{"formula": "MgPb3Se2Te2", "sg": "R3m", "case": "(10-10) in-plane biaxial strain of -2%", "xc": "AK13", "calculated direct band gap [eV]": 1.578}
{"formula": "Mg4ZnS5", "sg": "R3m", "xc": "mTASK", "hole effective mass (harmonic mean over directions) [m0]": 0.724}
{"formula": "Sc2BiSbS6", "sg": "Cm", "xc": "DD-RSH-CAM", "calculated direct band gap [eV]": 1.966}
{"formula": "magnesium metagermanate (MgGeO3)", "sg": "Pnma", "case": "in the MgSiO3 lattice", "experimental value": "unstrained MgGeO3 (Pbca): optical gap 5.68 eV (polycrystal, 295 K, diffuse reflectance)", "xc": "SG4", "calculated direct band gap [eV]": 4.542}
{"formula": "intermetallic Sr2Au4AgSn3", "sg": "P-4m2", "xc": "HSE06 hybrid DFT", "V/N [Å^3/atom]": 24.7}
{"formula": "Sc3VIr4", "sg": "R-3m", "xc": "r2SCAN meta-GGA", "DOS near EF (about ±0.2 eV) [states/eV per atom]": 0.392, "near-EF spin polarization [%]": 66.99, "maximum atom-resolved spin moment [μB]": 1.776}
{"formula": "IrGe (iridium germanide)", "sg": "Pnma", "case": "applied [100]–[001] shear of +3.6%", "xc": "r2SCAN meta-GGA", "⟨dNN⟩ [Å]": 2.472, "shortest Ge–neighbor distance in the first coordination shell [Å]": 2.460, "distance from Ge to its farthest first-shell neighbor [Å]": 2.630}
{"formula": "Fe7Mo6 μ phase", "xc": "r2SCAN meta-GGA", "DOS near EF (about ±0.4 eV) [states/eV per atom]": 0.936, "near-EF spin polarization [%]": -2.90, "maximum atom-resolved spin moment [μB]": 2.420}
{"formula": "RuRh2Ga3", "sg": "P4/mmm", "xc": "r2SCAN meta-GGA", "length of lattice vector a [Å]": 3.009, "cell parameter along the c axis [Å]": 8.954, "volumetric mass density [g/cm³]": 10.57, "⟨dNN⟩ [Å]": 2.581}
{"formula": "GeSi5", "sg": "C222", "case": "(001) in-plane biaxial strain of +1.5%", "xc": "r2SCAN meta-GGA", "me* [m0]": 0.27}
{"formula": "SnZnSeTe", "sg": "P21/m", "xc": "r²SCAN+rVV10", "remark": "doubtful: it includes the strain energy of another functional's geometry", "formation energy [eV per atom]": -0.41}
{"formula": "Ga3Al3P4Sb2", "sg": "P3m1", "case": "in the Ga3Al3P4As2 lattice", "xc": "r2SCAN meta-GGA", "calculated E_gap [eV]": 0.43}
{"formula": "Sn3SiS4Se4", "sg": "P2/m", "case": "(100) in-plane biaxial strain of +0.75%", "xc": "r²SCAN+D3(BJ)", "calculated E_gap [eV]": 0.97}
{"formula": "GeSn2Zn3O6", "sg": "P4mm", "case": "external pressure of 3 GPa", "xc": "r²SCAN+rVV10", "length of lattice vector a [Å]": 3.781, "cell parameter along the c axis [Å]": 11.41, "volumetric mass density [g/cm³]": 6.128, "⟨dNN⟩ [Å]": 2.031, "shortest Ge–neighbor distance in the first coordination shell [Å]": 2.096, "distance from Ge to its farthest first-shell neighbor [Å]": 2.096}
{"formula": "2H beta-CuCNS", "xc": "WC", "me* [m0]": 0.78}
{"formula": "TiMnCo4", "sg": "F-43m", "case": "+3% biaxial strain in the (001) plane", "xc": "MN15-L", "remark": "doubtful", "DOS near EF (about ±0.2 eV) [states/eV per atom]": 0.978, "near-EF spin polarization [%]": -56.17, "maximum atom-resolved spin moment [μB]": 4.066}
{"formula": "InGa4AlAs6 (indium gallium aluminum arsenide)", "sg": "Pmm2", "xc": "HSE06 hybrid DFT", "energy at which optical absorption first reaches 10 per micrometre [eV]": 2.551, "reflectance (589 nm) [%]": 31.73, "n(589 nm)": 3.567, "k (589 nm)": 0.209, "n(193 nm)": 1.822, "k (193 nm)": 2.592}
{"formula": "Pd2Te3 (palladium telluride)", "sg": "R-3", "xc": "r2SCAN meta-GGA", "V/N [Å^3/atom]": 24.5}
{"formula": "Sc2InGa2N5 (scandium indium gallium nitride)", "sg": "P-1", "xc": "N12", "calculated E_gap [eV]": 1.93}
{"formula": "C3H6N8", "sg": "P-1", "experimental value": "volume 8.57 Å³/atom (150 K, diffraction)", "xc": "HSE06+D3(BJ)", "V/N [Å^3/atom]": 8.6}
{"formula": "AlGa3P2As2", "sg": "Cm", "case": "at 2 GPa", "xc": "r2SCAN meta-GGA", "V/N [Å^3/atom]": 21.0}
{"formula": "intermetallic SrPd5Ga2", "sg": "Immm", "case": "(100) in-plane biaxial strain of +2.4%", "xc": "DFT (PBEsol)", "V/N [Å^3/atom]": 17.8}
{"formula": "AuSbAs", "sg": "P213", "case": "on the lattice of AuBiAs", "xc": "DFT (PBEsol)", "bulk modulus [GPa]": 72}
{"formula": "silicon(IV) selenide (SiSe2)", "sg": "P-3m1", "case": "-2% uniaxial deformation along [11-20]", "experimental value": "unstrained SiSe2 (phase not stated): band gap 2.4 eV", "xc": "HSE06+D3", "calculated E_gap [eV]": 0.91}